Relaxed structures from a DFT study of Sc on Si's site in Si2CN4 (Aea2)

They can include metastable forms and reference structures, such as a clean host or a free molecule. Learned potentials proposed many of the starting structures, and made any amorphous part.

A periodic cell (C12N48ScSi23, charge -1), relaxed in r2SCAN with forces of up to 0.13 eV/Å left:
84
Lattice="10.9346 0 0 5.4673 -6.963 -7.2743 5.4673 6.963 -7.2743" pbc="T T T"
C 16.375 0.055 -14.364
C 10.724 -0.25 -13.993
N 19.386 -1.183 -11.926
N 13.849 -1.116 -11.92
C 19.122 -0.007 -11.914
C 13.677 0.075 -11.814
N 18.832 1.16 -11.837
N 13.507 1.259 -11.644
Si 7.714 -4.186 -9.781
Si 13.181 -4.111 -9.708
Si 15.942 -2.874 -9.731
Si 10.415 -2.802 -9.729
Si 16.94 2.76 -9.732
Si 11.47 2.863 -9.736
Si 8.695 4.106 -9.678
Si 14.249 4.176 -9.687
N 10.708 -1.149 -9.519
C 16.447 -0.063 -9.481
C 10.923 0.037 -9.523
N 16.548 1.138 -9.503
N 11.13 1.225 -9.471
N 16.345 -1.26 -9.396
N 17.106 -3.948 -9.161
N 11.671 -3.715 -8.964
N 8.917 -3.217 -8.979
N 12.98 3.241 -8.977
N 15.738 3.708 -8.958
N 10.237 3.796 -8.961
N 14.433 -3.215 -8.932
N 7.515 3.085 -8.948
Si 11.489 -4.088 -7.29
Si 8.738 -2.887 -7.286
Si 14.163 -2.709 -7.286
N 13.472 -1.156 -7.308
Si 7.713 2.738 -7.273
Si 13.138 2.868 -7.305
Si 15.949 4.036 -7.286
Si 10.394 4.185 -7.299
Sc 5.793 -4.382 -7.211
C 13.493 0.043 -7.183
N 11.06 -5.712 -7.066
N 8.278 -1.261 -7.052
C 8.252 -0.057 -7.06
N 10.75 5.822 -7.062
N 8.236 1.153 -7.008
N 13.486 1.239 -7.018
N 5.6 5.573 -7.003
N 10.302 -3.091 -6.551
N 11.634 3.249 -6.554
N 8.877 3.808 -6.555
N 14.399 3.785 -6.573
N 7.653 -3.909 -6.502
N 13.006 -3.775 -6.536
N 15.625 -2.821 -6.461
N 6.173 2.985 -6.536
N 4.982 -6.08 -6.411
Si 13.129 -4.156 -4.863
Si 10.425 -2.766 -4.862
Si 11.492 2.875 -4.878
Si 14.26 4.147 -4.904
Si 8.753 4.216 -4.885
Si 7.7 -4.092 -4.835
Si 4.874 -2.711 -4.801
Si 6.063 2.793 -4.835
N 10.848 -1.15 -4.583
C 10.961 0.051 -4.645
N 11.073 1.25 -4.65
C 5.462 0.027 -4.384
N 5.803 1.18 -4.44
N 5.128 -1.124 -4.245
N 13.048 3.172 -4.188
N 10.271 3.862 -4.157
N 11.615 -3.774 -4.118
N 6.152 -3.7 -4.134
N 3.396 -3.224 -4.064
N 8.907 -3.085 -4.097
N 7.562 3.243 -4.105
N 4.825 3.77 -4.132
N 2.726 1.151 -2.315
C 2.751 -0.052 -2.237
C 8.269 0.026 -2.161
N 8.033 1.206 -2.211
N 2.776 -1.254 -2.105
N 8.507 -1.153 -2.055

A periodic cell (C12N48ScSi23, charge +1), relaxed in r2SCAN with forces of up to 0.19 eV/Å left:
84
Lattice="10.9346 0 0 5.4673 -6.963 -7.2743 5.4673 6.963 -7.2743" pbc="T T T"
C 16.441 0.027 -14.3
N 19.322 1.292 -12.104
C 19.214 0.09 -11.951
N 14.043 -1.158 -11.785
N 19.143 -1.103 -11.773
C 13.685 -0.003 -11.795
N 13.309 1.15 -11.763
N 10.219 -3.007 -11.318
N 17.089 2.99 -11.34
Si 7.793 -4.346 -9.728
Si 13.066 -4.146 -9.667
Si 16.933 2.59 -9.658
Si 11.455 2.85 -9.676
Si 14.244 4.153 -9.683
Si 15.882 -3.059 -9.637
Si 10.322 -2.747 -9.614
Si 8.671 4.056 -9.579
C 16.584 -0.313 -9.386
C 10.876 0.042 -9.367
N 16.621 0.899 -9.434
N 11.192 1.203 -9.427
N 16.562 -1.536 -9.292
N 10.556 -1.117 -9.254
N 17.034 -4.409 -8.984
N 11.581 -3.707 -8.908
N 14.373 -3.3 -8.863
N 8.803 -3.235 -8.892
N 7.503 2.992 -8.882
N 12.961 3.289 -8.937
N 15.732 3.646 -8.935
N 10.222 3.754 -8.892
N 16.315 -5.644 -8.643
N 16.36 6.06 -7.589
N 13.626 -1.028 -7.363
Si 15.922 4.284 -7.352
Si 14.123 -2.645 -7.254
Si 13.201 2.958 -7.261
Si 11.448 -4.095 -7.233
Si 8.668 -2.861 -7.199
C 13.664 0.167 -7.183
Si 7.652 2.791 -7.172
Si 10.415 4.161 -7.231
N 11.201 -5.751 -6.97
N 13.706 1.362 -6.986
N 10.758 5.802 -7.029
N 8.281 -1.219 -6.948
C 8.075 -0.031 -6.892
Sc 5.69 -4.513 -6.772
N 7.851 1.157 -6.775
N 12.93 -3.626 -6.477
N 10.22 -3.17 -6.481
N 11.674 3.227 -6.488
N 6.178 3.422 -6.468
N 8.914 3.754 -6.469
N 14.395 4.032 -6.531
N 7.554 -3.886 -6.444
N 15.568 -2.861 -6.382
Si 7.672 -4.134 -4.78
Si 13.171 -4.093 -4.84
Si 10.444 -2.898 -4.798
Si 11.512 2.747 -4.847
Si 5.955 2.984 -4.811
Si 8.772 4.137 -4.793
Si 14.168 4.261 -4.812
Si 4.857 -2.597 -4.72
N 11.237 1.088 -4.667
N 5.512 1.357 -4.653
C 11.067 -0.106 -4.604
N 10.922 -1.3 -4.475
C 5.383 0.173 -4.479
N 5.242 -1.013 -4.252
N 6.092 -3.728 -4.11
N 8.914 -3.21 -4.054
N 13.016 3.165 -4.076
N 3.357 -3.09 -3.991
N 7.478 3.272 -4.048
N 10.246 3.619 -4.04
N 2.898 1.05 -2.336
N 8.569 -1.146 -2.169
C 8.174 -0.004 -2.232
N 7.795 1.142 -2.246
C 2.837 -0.143 -2.135
N 2.764 -1.317 -1.874
C 11.033 0.156 -0.89

A periodic cell (C12N48ScSi23, atomic moments summing to 0.7 μB), relaxed in r2SCAN with forces of up to 0.10 eV/Å left:
84
Lattice="10.9346 0 0 5.4673 -6.963 -7.2743 5.4673 6.963 -7.2743" pbc="T T T"
C 16.388 0.038 -14.347
C 21.541 -0.283 -14.228
N 13.79 -1.156 -11.928
N 19.35 -1.182 -11.921
C 19.133 0.005 -11.895
C 13.667 0.039 -11.817
N 18.897 1.183 -11.8
N 13.535 1.228 -11.642
Si 7.69 -4.122 -9.752
Si 13.167 -4.148 -9.704
Si 10.435 -2.79 -9.717
Si 15.875 -2.779 -9.741
Si 16.99 2.814 -9.726
Si 11.49 2.854 -9.724
Si 8.746 4.153 -9.68
Si 14.258 4.17 -9.679
N 10.688 -1.143 -9.451
C 10.932 0.038 -9.472
C 16.364 0.025 -9.468
N 16.706 1.177 -9.452
N 16.014 -1.125 -9.413
N 11.167 1.22 -9.43
N 17.149 -3.653 -9.119
N 11.676 -3.714 -8.951
N 8.95 -3.242 -8.963
N 12.993 3.249 -8.962
N 10.267 3.8 -8.951
N 14.423 -3.265 -8.925
N 7.537 3.185 -8.935
N 15.745 3.689 -8.939
Sc 5.825 -4.399 -7.274
Si 11.495 -4.107 -7.277
Si 8.751 -2.894 -7.268
Si 14.169 -2.745 -7.271
N 13.502 -1.185 -7.267
Si 7.73 2.743 -7.277
Si 13.155 2.846 -7.292
Si 15.955 3.993 -7.261
Si 10.42 4.17 -7.279
C 13.53 0.018 -7.181
N 11.057 -5.726 -7.067
N 8.273 -1.275 -7.051
C 8.248 -0.07 -7.098
N 8.23 1.139 -7.097
N 13.537 1.22 -7.059
N 5.622 5.55 -7.001
N 10.774 5.804 -7.027
N 15.656 -6.12 -6.873
N 14.409 3.772 -6.552
N 7.669 -3.93 -6.488
N 13.009 -3.795 -6.523
N 10.311 -3.103 -6.537
N 15.639 -2.891 -6.466
N 6.193 2.969 -6.519
N 11.65 3.216 -6.537
N 8.899 3.784 -6.547
Si 10.435 -2.76 -4.855
Si 11.497 2.874 -4.857
Si 8.747 4.189 -4.886
Si 14.265 4.153 -4.886
Si 7.724 -4.12 -4.82
Si 13.156 -4.141 -4.849
Si 4.916 -2.737 -4.814
Si 6.053 2.788 -4.817
N 10.824 -1.136 -4.587
C 10.945 0.064 -4.61
N 11.059 1.264 -4.567
C 5.472 0.024 -4.394
N 5.666 1.213 -4.38
N 5.272 -1.16 -4.311
N 13.068 3.147 -4.171
N 10.276 3.887 -4.156
N 6.163 -3.757 -4.133
N 11.641 -3.747 -4.108
N 3.421 -3.187 -4.063
N 8.923 -3.105 -4.083
N 7.571 3.195 -4.103
N 4.848 3.822 -4.127
N 7.946 1.163 -2.2
N 2.91 -1.171 -2.14
C 2.659 0.006 -2.142
C 8.269 0.006 -2.148
N 2.385 1.185 -2.072
N 8.591 -1.154 -2.039

A periodic cell (C12N48ScSi23, charge -2, atomic moments summing to 0.5 μB), relaxed in r2SCAN with forces of up to 0.25 eV/Å left:
84
Lattice="10.9346 0 0 5.4673 -6.963 -7.2743 5.4673 6.963 -7.2743" pbc="T T T"
C 16.382 0.054 -14.358
C 10.695 -0.266 -13.992
N 19.375 -1.18 -11.924
N 13.846 -1.127 -11.885
C 19.115 -0.002 -11.918
C 13.669 0.068 -11.812
N 18.827 1.165 -11.841
N 13.496 1.255 -11.654
Si 7.717 -4.195 -9.796
Si 13.182 -4.112 -9.706
Si 15.953 -2.89 -9.726
Si 10.42 -2.794 -9.731
Si 16.939 2.753 -9.732
Si 11.475 2.866 -9.741
Si 8.692 4.104 -9.677
Si 14.254 4.183 -9.694
N 10.704 -1.146 -9.493
C 16.452 -0.071 -9.481
C 10.93 0.041 -9.52
N 16.543 1.133 -9.489
N 11.144 1.23 -9.464
N 16.36 -1.271 -9.405
N 17.112 -3.973 -9.195
N 11.67 -3.714 -8.969
N 8.922 -3.223 -8.991
N 12.98 3.255 -8.981
N 15.737 3.702 -8.962
N 10.235 3.793 -8.962
N 14.428 -3.202 -8.938
N 7.515 3.076 -8.95
Si 11.5 -4.091 -7.292
Si 8.744 -2.892 -7.296
Si 14.17 -2.688 -7.286
N 13.449 -1.148 -7.315
Si 7.709 2.734 -7.273
Si 13.134 2.878 -7.31
Si 15.95 4.033 -7.29
Si 10.39 4.186 -7.298
Sc 5.764 -4.379 -7.218
C 13.482 0.053 -7.2
N 8.301 -1.257 -7.073
C 8.264 -0.054 -7.07
N 11.088 -5.714 -7.045
N 8.241 1.156 -7.003
N 13.49 1.25 -7.037
N 5.601 5.56 -6.994
N 10.736 5.821 -7.049
N 10.308 -3.093 -6.559
N 11.631 3.249 -6.555
N 8.871 3.809 -6.557
N 14.4 3.786 -6.58
N 7.662 -3.9 -6.511
N 13.013 -3.761 -6.539
N 6.167 2.973 -6.535
N 4.933 -6.103 -6.418
N 15.615 -2.763 -6.449
Si 7.698 -4.094 -4.853
Si 13.129 -4.148 -4.868
Si 10.425 -2.772 -4.867
Si 11.5 2.87 -4.876
Si 8.756 4.213 -4.882
Si 14.264 4.154 -4.913
Si 4.87 -2.696 -4.796
Si 6.063 2.791 -4.831
N 10.84 -1.159 -4.57
C 10.967 0.043 -4.643
N 11.095 1.243 -4.649
C 5.455 0.031 -4.356
N 5.789 1.189 -4.405
N 5.127 -1.121 -4.196
N 13.064 3.17 -4.204
N 10.271 3.85 -4.158
N 11.615 -3.777 -4.118
N 6.149 -3.695 -4.14
N 3.395 -3.227 -4.059
N 8.907 -3.095 -4.101
N 7.567 3.23 -4.11
N 4.832 3.79 -4.141
C 2.751 -0.057 -2.252
N 2.75 1.147 -2.338
N 8.028 1.213 -2.165
N 2.76 -1.26 -2.115
C 8.274 0.031 -2.15
N 8.519 -1.151 -2.04

A periodic cell (C24N96ScSi47, charge -1), relaxed in r2SCAN with forces of up to 0.11 eV/Å left:
168
Lattice="0 -13.9259 0 0 0 -14.5487 10.9346 -6.963 -7.2743" pbc="T T T"
C 10.679 -7.243 -21.294
N 10.367 -20.041 -21.006
N 10.127 -16.795 -21.004
Si 7.636 -18.089 -19.383
Si 8.77 -9.784 -19.421
Si 10.327 -16.661 -19.347
N 8.429 -8.154 -19.166
C 8.165 -6.977 -19.157
N 7.877 -5.81 -19.08
C 10.907 -13.917 -18.926
N 10.6 -15.075 -18.803
N 7.54 -10.739 -18.664
N 10.274 -10.163 -18.662
N 8.844 -17.154 -18.594
Si 7.702 -11.121 -16.995
Si 4.946 -9.812 -16.977
Si 10.426 -9.771 -16.992
Si 5.972 -4.168 -16.966
Si 8.689 -16.774 -16.938
N 8.091 -12.752 -16.756
N 10.787 -8.138 -16.751
C 8.176 -13.956 -16.729
N 5.324 -8.186 -16.698
C 5.449 -6.988 -16.735
N 5.571 -5.789 -16.711
N 8.257 -15.157 -16.641
N 7.485 -17.764 -16.202
N 10.226 -17.1 -16.22
N 6.186 -10.776 -16.243
N 3.439 -10.197 -16.244
N 8.914 -10.147 -16.237
N 4.768 -3.191 -16.215
Si 10.387 -16.743 -14.552
Si 6.033 -11.115 -14.56
Si 8.758 -9.79 -14.56
Si 7.649 -18.089 -14.528
Si 4.918 -16.752 -14.544
Sc 0.31 -11.382 -14.477
Si 3.266 -9.883 -14.549
Si 2.242 -4.249 -14.541
N 5.282 -15.123 -14.282
N 10.744 -15.112 -14.283
C 5.467 -13.932 -14.313
C 10.93 -13.922 -14.323
N 5.656 -12.741 -14.283
N 2.84 -8.252 -14.296
N 8.373 -8.168 -14.298
C 2.786 -7.049 -14.323
C 8.194 -6.976 -14.294
N 2.747 -5.84 -14.29
N 0.123 -1.415 -14.283
N 8.015 -5.785 -14.226
N 6.14 -17.711 -13.785
N 8.87 -17.108 -13.807
N 2.177 -10.906 -13.771
N 7.552 -10.768 -13.813
N 4.838 -10.123 -13.83
N 10.269 -10.139 -13.804
N 0.699 -4 -13.802
N 3.407 -3.197 -13.797
Si 4.951 -9.767 -12.152
Si 8.729 -16.747 -12.131
Si 2.214 -11.095 -12.106
Si 7.691 -11.101 -12.129
Si 10.43 -9.791 -12.123
Si 0.57 -4.19 -12.101
Si 5.992 -4.131 -12.108
Si 3.267 -2.786 -12.132
N 2.923 -15.081 -11.895
N 8.348 -15.119 -11.869
C 8.203 -13.923 -11.885
N 10.836 -8.176 -11.851
N 5.333 -8.141 -11.877
C 5.468 -6.944 -11.88
C 2.724 -13.894 -11.805
N 8.057 -12.726 -11.84
N 5.604 -5.747 -11.819
N 0.283 -5.791 -11.682
N 2.528 -12.714 -11.647
N 7.511 -17.705 -11.364
N 10.245 -17.112 -11.419
N 0.67 -10.687 -11.402
N 6.171 -10.735 -11.393
N 3.446 -10.115 -11.375
N 8.907 -10.129 -11.38
N 2.068 -3.751 -11.364
N 4.783 -3.147 -11.373
Si 7.666 -18.086 -9.688
Si 10.435 -16.844 -9.721
Si 4.941 -16.713 -9.699
Si 0.518 -11.074 -9.729
Si 6.012 -11.079 -9.716
Si 3.279 -9.752 -9.71
Si 8.782 -9.797 -9.693
Si 2.227 -4.114 -9.693
C 0 -13.903 -9.5
C 5.469 -13.893 -9.469
N 0.145 -12.707 -9.459
C 8.229 -6.984 -9.453
C 2.768 -6.928 -9.455
N 7.947 -5.812 -9.469
N 10.799 -15.216 -9.419
N 5.279 -15.081 -9.45
N 5.656 -12.703 -9.425
N 8.509 -8.156 -9.386
N 2.92 -8.123 -9.432
N 2.622 -5.732 -9.414
N 2.038 -10.706 -8.974
N 7.521 -10.72 -8.963
N 10.264 -10.266 -8.952
N 4.797 -10.115 -8.965
N 0.708 -3.763 -8.951
N 6.159 -17.67 -8.94
N 8.929 -17.199 -8.918
N 3.432 -3.139 -8.938
Si 8.664 -16.671 -7.275
N 7.992 -15.108 -7.303
Si 2.205 -11.073 -7.302
Si 7.681 -11.092 -7.29
Si 10.468 -9.917 -7.274
Si 4.956 -9.755 -7.293
Si 0.55 -4.139 -7.283
Si 5.984 -4.113 -7.265
Si 3.266 -2.787 -7.264
C 8.029 -13.91 -7.173
C 2.732 -13.897 -7.056
N 2.594 -12.701 -7.059
C 5.453 -6.933 -7.055
N 2.869 -15.094 -6.995
N 8.045 -12.714 -7.006
N 5.334 -8.132 -7.021
N 0.181 -5.767 -7.03
N 5.567 -5.734 -7.032
N 0.691 -10.731 -6.55
N 3.438 -10.113 -6.563
N 7.492 -17.707 -6.505
N 6.171 -10.721 -6.539
N 8.919 -10.163 -6.54
N 2.06 -3.778 -6.53
N 4.775 -3.137 -6.51
Si 0.55 -11.107 -4.873
Si 6.025 -11.091 -4.866
Si 3.293 -9.787 -4.881
Si 2.215 -4.154 -4.86
Si 4.921 -16.727 -4.828
N 0.176 -12.745 -4.651
C 0.037 -13.94 -4.64
C 5.468 -13.911 -4.611
N 5.657 -12.722 -4.623
N 2.914 -8.165 -4.597
C 2.765 -6.97 -4.636
N 2.619 -5.774 -4.618
N 5.276 -15.099 -4.542
N 2.099 -10.786 -4.179
N 6.124 -17.704 -4.084
N 4.806 -10.133 -4.117
N 0.696 -3.829 -4.111
N 3.408 -3.179 -4.09
Si 2.23 -11.158 -2.492
Si 0.552 -4.24 -2.441
Si 3.242 -2.859 -2.405
N 2.699 -12.78 -2.278
C 2.763 -13.98 -2.221
C 0.034 -7.064 -2.21
N 0.2 -5.869 -2.224
N 2.834 -15.18 -2.106
N 0.69 -10.919 -1.873
N 2.059 -3.879 -1.673

A periodic cell (C12N48ScSi23, charge -1), relaxed in HSE06 with forces of up to 0.13 eV/Å left:
84
Lattice="10.9346 0 0 5.4673 -6.963 -7.2743 5.4673 6.963 -7.2743" pbc="T T T"
C 16.376 0.049 -14.365
C 10.738 -0.252 -14.033
N 19.389 -1.173 -11.934
N 13.858 -1.114 -11.928
C 19.125 -0.003 -11.921
N 18.838 1.158 -11.851
C 13.681 0.07 -11.827
N 13.504 1.248 -11.67
Si 7.715 -4.181 -9.775
Si 13.182 -4.112 -9.702
Si 15.937 -2.87 -9.727
Si 10.417 -2.801 -9.722
Si 16.939 2.761 -9.725
Si 11.467 2.859 -9.731
Si 8.691 4.109 -9.671
Si 14.245 4.174 -9.682
N 10.707 -1.145 -9.519
C 16.447 -0.061 -9.484
C 10.922 0.035 -9.521
N 16.554 1.133 -9.509
N 11.13 1.217 -9.475
N 16.336 -1.251 -9.408
N 17.112 -3.928 -9.148
N 11.672 -3.715 -8.958
N 8.921 -3.22 -8.971
N 12.975 3.244 -8.971
N 15.729 3.697 -8.953
N 10.232 3.79 -8.956
N 14.431 -3.216 -8.924
N 7.51 3.093 -8.94
Si 11.485 -4.095 -7.286
Si 8.738 -2.882 -7.28
Si 14.156 -2.711 -7.279
N 13.496 -1.145 -7.294
Si 7.714 2.742 -7.268
Si 13.143 2.868 -7.301
Si 15.949 4.034 -7.285
Si 10.396 4.182 -7.295
Sc 5.8 -4.366 -7.21
C 13.508 0.048 -7.174
N 11.069 -5.726 -7.071
N 8.29 -1.248 -7.057
C 8.253 -0.052 -7.061
N 10.743 5.824 -7.067
N 8.226 1.151 -7.015
N 13.495 1.238 -7.023
N 5.604 5.572 -7.032
N 14.402 3.782 -6.563
N 5.001 -6.087 -6.472
N 7.639 -3.885 -6.494
N 12.994 -3.766 -6.527
N 10.296 -3.106 -6.541
N 15.614 -2.849 -6.453
N 6.178 2.996 -6.527
N 11.64 3.251 -6.549
N 8.884 3.801 -6.545
Si 13.129 -4.153 -4.857
Si 10.427 -2.769 -4.856
Si 11.491 2.87 -4.876
Si 8.752 4.212 -4.877
Si 14.257 4.151 -4.896
Si 7.7 -4.09 -4.83
Si 4.872 -2.717 -4.795
Si 6.059 2.796 -4.829
N 11.082 1.239 -4.656
N 10.838 -1.146 -4.59
C 10.961 0.047 -4.647
N 5.793 1.175 -4.456
C 5.458 0.027 -4.4
N 5.129 -1.118 -4.269
N 13.041 3.181 -4.178
N 10.269 3.849 -4.151
N 11.618 -3.771 -4.109
N 6.152 -3.703 -4.125
N 3.396 -3.225 -4.054
N 8.911 -3.094 -4.09
N 7.556 3.245 -4.097
N 4.82 3.769 -4.123
N 2.703 1.146 -2.308
C 2.739 -0.05 -2.232
C 8.272 0.027 -2.166
N 8.035 1.2 -2.215
N 2.776 -1.246 -2.11
N 8.511 -1.147 -2.071

A periodic cell (C12N48ScSi23, net moment 1 μB), relaxed in HSE06 with forces of up to 0.20 eV/Å left:
84
Lattice="10.9346 0 0 5.4673 -6.963 -7.2743 5.4673 6.963 -7.2743" pbc="T T T"
C 16.38 0.052 -14.354
C 10.746 -0.319 -14.117
N 19.384 -1.164 -11.95
N 13.828 -1.127 -11.941
C 19.132 0.009 -11.92
N 18.884 1.178 -11.854
C 13.665 0.059 -11.842
N 13.477 1.237 -11.701
Si 7.719 -4.179 -9.764
Si 13.187 -4.11 -9.69
Si 15.935 -2.866 -9.724
Si 10.422 -2.79 -9.711
Si 16.955 2.745 -9.742
Si 11.458 2.86 -9.733
Si 8.692 4.122 -9.671
Si 14.228 4.179 -9.696
N 10.721 -1.14 -9.497
C 16.453 -0.062 -9.483
C 10.927 0.04 -9.502
N 16.552 1.133 -9.506
N 11.127 1.223 -9.463
N 16.351 -1.251 -9.407
N 17.112 -3.92 -9.134
N 11.672 -3.72 -8.958
N 8.922 -3.208 -8.971
N 12.966 3.256 -8.973
N 15.718 3.67 -8.964
N 10.231 3.798 -8.956
N 14.432 -3.207 -8.917
N 7.509 3.1 -8.939
Si 11.487 -4.095 -7.284
Si 8.743 -2.874 -7.283
Si 14.156 -2.698 -7.276
N 13.507 -1.131 -7.273
Si 7.732 2.75 -7.272
Si 13.132 2.87 -7.304
Si 15.914 3.934 -7.304
Si 10.399 4.19 -7.295
Sc 5.816 -4.335 -7.212
C 13.527 0.062 -7.169
N 5.644 5.541 -7.225
N 11.085 -5.725 -7.055
N 10.737 5.829 -7.059
N 8.284 -1.246 -7.048
C 8.226 -0.052 -7.049
N 8.173 1.151 -6.997
N 13.531 1.256 -7.035
N 14.397 3.796 -6.558
N 4.955 -6.176 -6.526
N 7.638 -3.881 -6.499
N 13 -3.761 -6.532
N 10.295 -3.103 -6.543
N 15.617 -2.856 -6.45
N 6.195 3.048 -6.502
N 11.64 3.255 -6.548
N 8.89 3.8 -6.541
Si 13.136 -4.136 -4.862
Si 10.428 -2.765 -4.86
Si 11.492 2.866 -4.876
Si 8.759 4.202 -4.871
Si 14.248 4.157 -4.879
Si 7.698 -4.09 -4.831
Si 4.876 -2.709 -4.793
Si 6.058 2.808 -4.796
N 11.087 1.236 -4.657
N 10.833 -1.148 -4.574
C 10.961 0.045 -4.641
N 5.755 1.192 -4.472
C 5.459 0.035 -4.406
N 5.168 -1.119 -4.268
N 13.04 3.179 -4.169
N 11.621 -3.773 -4.115
N 6.143 -3.72 -4.136
N 3.395 -3.204 -4.056
N 8.909 -3.098 -4.095
N 7.563 3.235 -4.088
N 4.825 3.801 -4.123
N 10.275 3.848 -4.146
N 2.696 1.153 -2.276
C 2.737 -0.043 -2.216
C 8.293 0.03 -2.158
N 8.055 1.203 -2.189
N 2.769 -1.24 -2.1
N 8.552 -1.141 -2.062

A periodic cell (C12N48ScSi23, charge +1), relaxed in HSE06:
84
Lattice="10.9346 0 0 5.4673 -6.963 -7.2743 5.4673 6.963 -7.2743" pbc="T T T"
C 16.435 0.027 -14.302
N 19.291 1.276 -12.089
C 19.208 0.079 -11.946
N 14.027 -1.153 -11.8
N 19.16 -1.109 -11.782
C 13.676 -0.003 -11.812
N 13.305 1.144 -11.792
N 10.212 -3.03 -11.313
N 17.09 3.006 -11.332
Si 7.789 -4.343 -9.717
Si 13.071 -4.146 -9.661
Si 16.93 2.596 -9.656
Si 11.457 2.844 -9.675
Si 14.24 4.152 -9.678
Si 15.878 -3.054 -9.634
Si 10.324 -2.754 -9.613
Si 8.675 4.054 -9.577
C 16.575 -0.305 -9.392
C 10.88 0.037 -9.381
N 16.624 0.899 -9.444
N 11.189 1.194 -9.437
N 16.54 -1.522 -9.298
N 10.566 -1.118 -9.282
N 17.03 -4.409 -8.978
N 11.584 -3.709 -8.904
N 14.373 -3.297 -8.857
N 8.807 -3.236 -8.884
N 7.496 3.005 -8.878
N 12.96 3.283 -8.93
N 15.727 3.645 -8.929
N 10.223 3.746 -8.887
N 16.327 -5.63 -8.615
N 16.358 6.067 -7.607
N 13.651 -1.028 -7.33
Si 13.199 2.954 -7.255
Si 15.922 4.283 -7.348
Si 11.449 -4.099 -7.23
Si 8.677 -2.851 -7.193
Si 14.123 -2.656 -7.244
C 13.666 0.162 -7.166
Si 7.656 2.796 -7.171
Si 10.416 4.163 -7.229
N 11.192 -5.757 -6.979
N 8.298 -1.203 -6.96
N 13.685 1.353 -6.984
N 10.752 5.809 -7.033
C 8.088 -0.024 -6.904
Sc 5.715 -4.486 -6.786
N 7.864 1.159 -6.797
N 12.928 -3.633 -6.468
N 10.224 -3.172 -6.476
N 11.678 3.24 -6.48
N 6.183 3.427 -6.465
N 8.917 3.757 -6.465
N 14.4 4.021 -6.528
N 7.554 -3.862 -6.437
N 15.564 -2.89 -6.373
Si 7.678 -4.131 -4.776
Si 13.171 -4.101 -4.832
Si 10.447 -2.889 -4.794
Si 11.508 2.753 -4.841
Si 5.956 2.977 -4.81
Si 8.765 4.139 -4.79
Si 14.168 4.25 -4.809
Si 4.86 -2.609 -4.714
N 11.236 1.092 -4.669
N 5.526 1.344 -4.66
C 11.061 -0.095 -4.608
N 10.905 -1.282 -4.489
C 5.388 0.166 -4.499
N 5.242 -1.015 -4.291
N 6.099 -3.729 -4.106
N 13.008 3.169 -4.065
N 8.924 -3.218 -4.047
N 3.363 -3.103 -3.986
N 7.474 3.27 -4.043
N 10.24 3.624 -4.036
N 2.882 1.048 -2.327
N 8.551 -1.146 -2.175
C 8.174 -0.004 -2.229
N 7.812 1.139 -2.24
C 2.84 -0.14 -2.138
N 2.783 -1.31 -1.893
C 11.021 0.158 -0.893

A periodic cell (C12N48ScSi23, net moment 1 μB), relaxed in HSE06 with forces of up to 0.10 eV/Å left:
84
Lattice="10.9346 0 0 5.4673 -6.963 -7.2743 5.4673 6.963 -7.2743" pbc="T T T"
C 16.387 0.041 -14.333
N 13.769 -1.155 -11.943
N 19.364 -1.171 -11.95
C 19.151 0.011 -11.916
C 13.649 0.035 -11.839
N 18.945 1.189 -11.846
N 13.505 1.218 -11.692
Si 7.691 -4.122 -9.734
Si 13.173 -4.139 -9.684
Si 10.433 -2.791 -9.7
Si 15.875 -2.778 -9.729
Si 11.48 2.85 -9.712
Si 16.995 2.795 -9.727
Si 8.74 4.164 -9.666
Si 14.241 4.171 -9.68
N 10.707 -1.14 -9.467
C 10.937 0.036 -9.471
C 16.362 0.022 -9.48
N 16.691 1.174 -9.456
N 16.02 -1.119 -9.449
N 11.159 1.214 -9.43
N 17.133 -3.688 -9.115
N 8.945 -3.224 -8.957
N 12.987 3.246 -8.952
N 11.672 -3.724 -8.946
N 14.42 -3.253 -8.909
N 7.531 3.188 -8.921
N 15.737 3.683 -8.942
N 10.263 3.801 -8.94
Sc 5.848 -4.333 -7.276
Si 11.489 -4.106 -7.273
Si 8.756 -2.88 -7.269
Si 14.161 -2.74 -7.267
Si 7.745 2.748 -7.271
Si 13.135 2.845 -7.284
Si 15.924 3.902 -7.27
Si 10.416 4.18 -7.273
N 13.531 -1.164 -7.233
C 13.533 0.03 -7.153
N 5.634 5.518 -7.169
N 11.073 -5.734 -7.055
C 8.254 -0.057 -7.084
N 8.215 1.146 -7.073
N 8.301 -1.251 -7.047
N 13.521 1.226 -7.038
N 10.761 5.815 -7.016
C 16.101 6.641 -7.04
N 15.706 -6.165 -6.938
N 7.654 -3.893 -6.486
N 13 -3.783 -6.516
N 10.306 -3.108 -6.528
N 6.202 2.991 -6.494
N 11.646 3.231 -6.522
N 8.899 3.792 -6.533
N 14.402 3.766 -6.535
N 15.625 -2.908 -6.449
Si 10.435 -2.763 -4.851
Si 14.253 4.15 -4.863
Si 8.744 4.189 -4.869
Si 7.715 -4.114 -4.823
Si 13.161 -4.128 -4.846
Si 4.914 -2.738 -4.8
Si 6.051 2.788 -4.787
Si 11.488 2.868 -4.845
N 10.815 -1.137 -4.58
C 10.946 0.056 -4.607
N 11.071 1.248 -4.579
C 5.475 0.021 -4.399
N 5.664 1.205 -4.401
N 5.282 -1.155 -4.321
N 13.052 3.156 -4.154
N 6.161 -3.756 -4.12
N 11.645 -3.749 -4.103
N 8.925 -3.121 -4.076
N 7.567 3.196 -4.086
N 4.841 3.824 -4.118
N 10.269 3.876 -4.144
N 3.421 -3.181 -4.049
C 8.267 0.006 -2.155
N 7.975 1.163 -2.199
N 2.909 -1.165 -2.14
C 2.676 0.01 -2.144
N 2.409 1.182 -2.082
N 8.578 -1.152 -2.048
